Crystal  Space group  Case  Functional  Remark  Result  experiment
Sr3HfTi2O9  P4/mmm  at 4 GPa  PBE  -  average electron effective mass 0.64 m₀  -
Al4AsP3  P-43m  -  PET-OMAD-S (machine-learned potential)  -  bulk elastic modulus 79 GPa  -
MnN  P63mc  -  WC  -  net magnetization 0.62 μB per atom  -
HfZrO4  P-4m2, No. 115  uniaxial [110] strain of +1.6%, laterally clamped  HSE06@PBE  -  theoretical Eg 6.15 eV  -
SnSi3O8  Immm, No. 71  (010) plane strained biaxially by +3%  PBEsol  -  cell parameter a 5.826 Å; b 5.986 Å; unit cell dimension c 6.439 Å; calculated density 4.895 g/cc; avg. NN distance rNN 1.825 Å; shortest Si–neighbor distance in the first coordination shell 1.768 Å  -
LaScO3  P3m1, No. 156  -  PBEsol  -  average volume per atom 13.6 A^3/atom  LaScO3 (Pnma): volume = 13.31 Å³/atom (diffraction)
InAlO3  P6_3/mmc, No. 194  (0001) plane strained biaxially by +2%  PBEsol  -  average volume per atom 11.2 A^3/atom  -
Al3B3N5P  P3m1, No. 156  -  TPSS  -  average electron effective mass 0.12 m₀  -
W4S7Se  P3m1, No. 156  uniaxially strained by +0.8% along [1-100]  GFN1-xTB (tight binding)  -  elastic strain energy 0.656 meV/atom; uniaxial stress (tension positive) 1.515 GPa  -
LiAlPBr  R3m  -  LDA  -  cell parameter a 4.107 Å; unit cell dimension c 18.55 Å; calculated density 2.663 g/cc; avg. NN distance rNN 2.330 Å  -
RbLiMn3O6  C2, No. 5  -  PBEsol  -  average volume per atom 12.2 A^3/atom  -
InGaAlP3  P3m1  P3m1 order with 17% unlike pairs  SCAN  doubtful: it includes the strain energy of another functional's geometry  ΔE relative to the P3m1 ordered structure (33% unlike pairs) -0.616 meV/atom  -
LuInN2  P3m1, No. 156  -  PBE  -  average electron effective mass 0.15 m₀  -
cubic Laves phase LaAl2  Fd-3m  at 4.5 GPa  r²SCAN  -  lowest optical-branch frequency at the BZ center (negative for an imaginary mode) 113.7 cm^-1  -
Ti2MoCo  P4/mmm, No. 123  -  WC  doubtful  net magnetization 0.05 μB per atom  -
Ta2WMo2C5  P3m1  -  PBE  doubtful: it includes the strain energy of another functional's geometry  formation enthalpy -0.19 eV atom⁻¹  -
rutile (TiO2)  -  uniaxially strained by +2.4% along [001]  PBE  -  elastic strain energy 6.507 meV/atom; uniaxial stress (tension positive) 8.162 GPa  -
MgZnAl4O8  F-43m, No. 216  (001) plane strained biaxially by +2.4%  PBE  -  elastic strain energy 8.195 meV/atom; mean in-plane stress σ∥ (positive = tensile) 5.644 GPa  -
BaCaTi2O6  P4/mmm  -  PBEsol  -  theoretical min. direct gap 2.064 eV  -
InGaAl2O6  Cm, No. 8  (001) plane strained biaxially by +0.5%  PBE  -  d_max from Ga to its first coordination shell 2.123 Å; perpendicular strain ε⊥ along the (001) normal -0.343 %  -
NbTaCo4  F-43m, No. 216  -  SevenNet-0 (machine-learned potential)  -  polycrystalline longitudinal sound velocity 5.042 km/s; transverse elastic wave velocity in the polycrystal 2.230 km/s; θD^el 320.7 K  -
KI  -  ultrathin sheet  PW91  -  E_vac − E_CBM 1.85 eV  -
BaNb4V2O16  Amm2, No. 38  -  PBE+U  -  cell parameter a 3.829 Å; b 10.38 Å; unit cell dimension c 15.35 Å  -
Ge3Si3N8  Pm  +1% uniaxial strain along [001], other dimensions held  HSE06@PBE  -  theoretical Eg 4.56 eV  -
MgZnO2  R3m, No. 160  under an applied pressure of 8 GPa  PBEsol  -  orientationally averaged effective hole mass (harmonic average) 0.807 m₀  -
NiCu3Al4  Pmmm, No. 47  -  PBEsol  -  cell parameter a 2.893 Å; b 4.175 Å; unit cell dimension c 8.321 Å; calculated density 5.904 g/cc; avg. NN distance rNN 2.510 Å; shortest Al–neighbor distance in the first coordination shell 2.477 Å  -
AlInGa6Sb8  F-43m, No. 216  under an applied pressure of 1.5 GPa  PBE  -  average volume per atom 29.9 A^3/atom  -
In5AlP5As  P3m1, No. 156  uniaxially strained by +0.8% along [1-100]  r²SCAN  -  average volume per atom 25.4 A^3/atom  -
half-Heusler YPtSb  -  -  PBE  -  polycrystalline longitudinal sound velocity 4.165 km/s; transverse elastic wave velocity in the polycrystal 2.258 km/s; θD^el 259.6 K  longitudinal speed of sound = 4.409 km/s (polycrystal, 92.4% dense, ultrasonic pulse echo), transverse speed of sound = 2.512 km/s (polycrystal, 92.4% dense, ultrasonic pulse echo), Debye temperature = 283 K (polycrystal, 92.4% dense, from elastic constants, from ultrasonic pulse-echo speeds of sound)
SiSn  P6_3mc, No. 186  input structure: variant 2 in space group P63mc  LDA  doubtful: it includes the strain energy of another functional's geometry  E − E(R3m) 2.19 meV/atom  -
TaN  I41md  +2% biaxial strain in the (001) plane  GLLB-SC  -  theoretical Eg 1.15 eV  unstrained TaN (ε, hexagonal, P-62m): band gap = 0 eV (a metal, no gap)
BaFe2HfO6  R3  -  SCAN  doubtful: it includes the strain energy of another functional's geometry  formation enthalpy -2.61 eV atom⁻¹  -